Calculated properties

1. AuGeAs2 (C2/m), +2% biaxial strain in the (100) plane: r2SCAN density of states within about 0.2 eV of the Fermi level 0.300 states/eV per atom, mean Fermi velocity 9.180 10⁵ m/s, energy relative to the unstrained cell 7.241 meV/atom, mean in-plane stress, positive in tension 2.761 GPa
2. BeCdPb2Bi4 intermetallic (I-4): SG4 calculated band gap 0.00 eV
3. ScZrSi2P2 (P4mm): PBEsol volume 16.7 Å³/atom
4. dihafnium sulfide (P63/mmc), uniaxial strain ε = +1.2% along [11-20]: PBEsol (remark: doubtful) density of states within about 0.2 eV of the Fermi level 0.436 states/eV per atom
5. beryllium telluride (F-43m): DD-r2SCANH calculated smallest direct gap 4.766 eV [measured: smallest direct gap 4.1 eV (zinc blende, 300 K, optical reflection)]
6. In4AlPAs4 (R3m), uniaxial strain ε = -1% along [11-20]: r2SCAN (remark: without LO-TO splitting) highest zone-center phonon 363 cm-1
7. Cr2O (chromium oxide) (P-3m1), fixed V2O cell: MS2 density of states within about 0.2 eV of the Fermi level 0.630 states/eV per atom, mean Fermi velocity 2.377 10⁵ m/s, spin polarisation near the Fermi level -45.90 %, largest spin moment on one atom 1.330 μB
8. YTaSb (yttrium tantalum antimonide) (P4/nmm), fixed YHfSb cell: r2SCAN resistivity at 300 K 36.4 μΩ cm
9. Au2N2C2SO (Pm): r2SCAN+D3(BJ) electron effective mass 0.91 m_e
10. CsRbK2S2 (cesium rubidium potassium sulfide) (P4mm): PBEsol bulk modulus 18 GPa
11. SrCuSeF (P4/nmm), -2% uniaxial strain along [110]: PBEsol volume 17.5 Å³/atom [measured: unstrained SrCuSeF (P4/nmm): volume 18.25 Å³/atom (diffraction)]
12. In2Al3P3Sb2 (R3m), on the lattice of Ga2Al3P3Sb2: r2SCAN density of states within about 0.2 eV of the Fermi level 0.059 states/eV per atom
13. HfSnO4 (hafnium tin oxide) (C2/c): PBEsol (remark: without LO-TO splitting) highest zone-center phonon 716 cm-1
14. Hf3Ni6Zn2Ga (Immm): PBEsol (remark: without LO-TO splitting) highest zone-center phonon 211 cm-1
15. GeSn4C (Cm): LDA (remark: doubtful: it includes the strain energy of another functional's geometry) formation energy 0.42 eV/atom
16. Rb4Au4Se2TeS (Imm2): LDA electron effective mass 0.36 m_e
17. rubidium hydrosulfide (P21/m), (010) in-plane biaxial strain of +1.5%: LDA energy relative to the unstrained cell 0.776 meV/atom, mean in-plane stress, positive in tension 0.344 GPa
18. KTaO3 (Pm-3m), started as Pm-3m: LDA bulk modulus 220 GPa [measured: bulk modulus 235 GPa (cubic perovskite, adiabatic)]
19. Al6P5As (C222), uniaxial strain ε = +1.6% along [010]: r2SCAN lattice constant a 5.478 Å, lattice constant b 16.78 Å, lattice constant c 5.477 Å, density 2.584 g/cm³, mean distance to the nearest neighbour 2.382 Å, shortest distance from Al to its first shell of neighbours 2.376 Å
20. Na2LiTaS4 (sodium lithium tantalum sulfide) (P-42m), uniaxial strain ε = -2% along [100]: TPSSh calculated band gap 4.02 eV
21. K5AgO2S (P4/mmm): HSE06 (remark: doubtful) hole mass (harmonic mean over directions) 2.208 m_e
22. OsRuP4 (osmium ruthenium phosphide) (P2/m): OFR2 volume 14.6 Å³/atom
23. Pb5Te3SSe (Cm): PBEsol volume 30.7 Å³/atom
24. Ir3Ge (iridium germanide) (I4/mcm): PET-MAD-S 1.6 (machine-learned potential) shear modulus (Hill average) 108.2 GPa, Young's modulus (Hill average) 283.8 GPa, elastic constant C11 398.6 GPa, elastic constant C12 168.5 GPa, elastic constant C13 171.2 GPa, elastic constant C33 443.6 GPa